Computed values

According to PBE, NiPt in R-3m, #166 (ferromagnetic (11-20) sheets with alternating magnetization) has a maximum spin magnetic moment on a single atom of 0.360 μ_B and a total energy relative to the FM-initialised calculation of 72.26 meV per Ni atom. As measured, Ni0.5Pt0.5 (alloy, Fm-3m) has an ordered moment of 0.28 μB (for Ni, magnetic diffuse neutron scattering).
At the HSEsol level, Na2TaBiO6 in Fm-3m, #225 (at 12 GPa) shows a calculated electronic band gap of 3.28 eV.
At the PBE+U level, Mn5Cr6VO16 in P1 shows a magnetization M of 0.21 μB/atom.
According to rev-vdW-DF2, NaAlSi in P4/nmm, #129 has an electronic DOS in a window of about ±0.2 eV centered on the Fermi energy of 0.152 states/eV per atom.
According to GFN1-xTB (tight binding), ordered Si0.5Sn0.5 in Fm-3m, #225 (+1.5% (001) biaxial strain, out-of-plane dimension fixed) (remark: without LO-TO splitting) has an ω_max(Γ) of 317 cm^-1.
At the PBEsol level, HfZrO4 in P-4m2 (+1.5% biaxial strain in the (001) plane, other dimensions held) shows a mean NN distance of 2.079 angstrom, a shortest bond length from Zr to its first coordination sphere of 2.085 angstrom and a first-shell Zr bond distance (max.) of 2.085 angstrom.
At the PBE0@PBE level, AlB3N3P in Cm, #8 shows a calculated direct gap E_g,dir of 3.067 eV.
At the PET-OMat-S (machine-learned potential) level, ordered Ta0.5Nb0.5N in P-6, #174 ((0001) in-plane biaxial strain of -1.6%) shows a volume per atom of 11.4 Å^3/atom.
According to rev-vdW-DF2, ordered Si0.5Ge0.5O2 in P-4m2, #115 (same cell size and shape as TiGeO4) has a calculated electronic band gap of 1.37 eV.
At the LDA level, CaMg2Sb2 in P-3m1, #164 ((10-10) in-plane biaxial strain of +2.4%) shows an E_strain of 8.351 meV atom⁻¹ and an average in-plane stress (tensile positive) of 1.996 GPa.
According to HSE06, Ga3PO7 in R3m has a calculated electronic band gap of 5.39 eV.
According to PBE, ordered WSnS1.5Se2.5 in Pm, #6 (remark: doubtful: it includes the strain energy of another functional's geometry) has a formation energy per atom of -0.21 eV per atom.
According to PBE, Hf2TaS5Se in Cm, #8 ((001) in-plane biaxial strain of -1.5%) has an electronic DOS in a window of about ±0.2 eV centered on the Fermi energy of 0.276 states/eV per atom.
According to PBE+D3(BJ), WSeTe in P-6m2, #187 has a lattice parameter a of 3.385 angstrom, a unit cell dimension c of 13.28 angstrom, a density ρ of 9.841 g cm⁻³ and a mean NN distance of 2.631 angstrom.
At the r2SCAN+rVV10 level, BiVS4 in P-6m2, #187 shows an electronic DOS in a window of about ±0.2 eV centered on the Fermi energy of 0.531 states/eV per atom, a spin polarization near the Fermi level of 18.74 % and a maximum spin magnetic moment on a single atom of 1.194 μ_B.
According to r2SCAN, delafossite CuYO2 in R-3m, #166 has an effective mass of electrons of 0.68 m₀.
At the PBE level, NbAg in P4/nmm, #129 shows an electronic DOS in a window of about ±0.2 eV centered on the Fermi energy of 0.802 states/eV per atom.
According to LDA, nickel monoxide (NiO) in Cmce, #64 (same cell size and shape as SnO) has a magnetization M of 1.00 μB/atom.
According to PBE, PtCoSi2 in Pmc2_1, #26 (remark: without LO-TO splitting) has an ω_max(Γ) of 425 cm^-1.
At the HSEsol level, PbSiP2 in P3m1, #156 shows a calculated electronic band gap of 0.69 eV.
According to PBE, a nanosheet of stannous oxide (SnO) (+2.4% uniaxial strain along the shortest lattice vector) (remark: without LO-TO splitting) has an ω_max(Γ) of 508 cm^-1.
According to PBEsol, PrLuAgZn in P4mm, #99 (same cell size and shape as PrScAgZn) (remark: doubtful) has a magnetization M of 0.63 μB/atom.
According to MS2, zirconium germanate (ZrGeO4) in Pmn2_1, #31 (+3% (100) biaxial strain, out-of-plane dimension fixed) has a reciprocal of the direction-averaged inverse hole effective mass of 1.990 m₀, an E_strain of 26.72 meV atom⁻¹ and an average in-plane stress (tensile positive) of 12.04 GPa.
According to MACE-MPA-0 (machine-learned potential), W2CoAl5 in P4/mmm, #123 (uniaxial [100] strain of +1.5%) has an E_strain of -0.107 meV atom⁻¹ and a uniaxial stress (tension positive) of -0.169 GPa.
According to PBE, GeSi2N4 in P2_1/m, #11 has a shortest bond length from Ge to its first coordination sphere of 1.831 angstrom and a first-shell Ge bond distance (max.) of 1.866 angstrom.
According to MACE-MPA-0 (machine-learned potential), KAg3Li4S4 in P-43m, #215 (remark: doubtful: the cell is unstable against strain in DFT) has a C11 of 62.80 GPa, a C12 of 30.59 GPa and a C44 of -8.52 GPa.
According to PBE+U, Eu4Zn3Si5 in P-6m2, #187 has a volume per atom of 23.0 Å^3/atom.
At the PBEsol level, ordered InP0.25As0.25Sb0.5 in Cm, #8 ((001) in-plane biaxial strain of +2%) shows an E_strain of 5.676 meV atom⁻¹ and an average in-plane stress (tensile positive) of 1.486 GPa.
At the WC level, WNbC in R3m (on the lattice of WMoC) shows an electronic DOS in a window of about ±0.2 eV centered on the Fermi energy of 0.574 states/eV per atom and a mean Fermi velocity ⟨v_F⟩ of 5.489 10⁵ m/s.
According to HSE06, Cs4BiSbCl12 in P-3m1, #164 has a calculated direct gap E_g,dir of 1.579 eV.
According to PBEsol, ceria (cerium(IV) oxide) ((111) in-plane biaxial strain of +1%) has a lattice parameter a of 5.414 angstrom, a density ρ of 7.205 g cm⁻³, a mean NN distance of 2.315 angstrom, a shortest bond length from Ce to its first coordination sphere of 2.315 angstrom, a first-shell Ce bond distance (max.) of 2.354 angstrom and an out-of-plane strain normal to (111) of -1.095 %. When unstrained CeO2 (cerianite, Fm-3m) is measured, a = 5.411 Å. When unstrained CeO2 (cubic, Fm-3m) is measured, the density is 7.28 g/cm³ (theoretical density).
According to GFN1-xTB (tight binding), NaCl-type gallium(III) nitride has an energy relative to wurtzite of 380.8 meV atom⁻¹.